Calculated properties

## half-Heusler LiCaP (space group F-43m)
r2SCAN results
atomic volume: 22.8 Å^3/atom

## Th2TcAl3 (space group P63/mmc), compare: mixture
RPBE results
volume V from the Hammer–Hansen–Nørskov functional (RPBE): 21.09 Å^3/atom
E_form (GGA-RPBE): -0.442 eV/atom

## β-Mn2V2O7 (space group C2/m)
HSE06 results
maximum local magnetic moment: 4.19 μ_B
saturation magnetization: 0.00 T
energetic preference for ferromagnetism over the lowest-lying alternative ordering: -4 meV per magnetic atom
observed: Mn2V2O7 (alpha, triclinic, P-1): ordered moment 5.19 μB (single crystal, for Mn, 4 K, single-crystal neutron diffraction refinement)

## La2PbH2 (space group I4/mmm)
r2SCAN results
magnetization M: 0.00 Bohr magnetons per atom

## HoTiGe (space group P4/nmm)
r2SCAN results
E_form: -0.81 eV/atom

## (10-1) Tb3CoNi surface (space group C2/m)
r2SCAN results
surface energy σ: 0.90 J m-2

## CdAsP (space group I212121)
AFQMC on cohesion (with the RPA's size correction) results
cohesive energy from auxiliary-field quantum Monte Carlo: 2.60 eV/atom
correlation fraction of the cohesive energy (E_coh^corr/E_coh): 65.4 %

## hexagonal MnNiGa (space group P63/mmc)
r2SCAN results
E_form: -0.37 eV/atom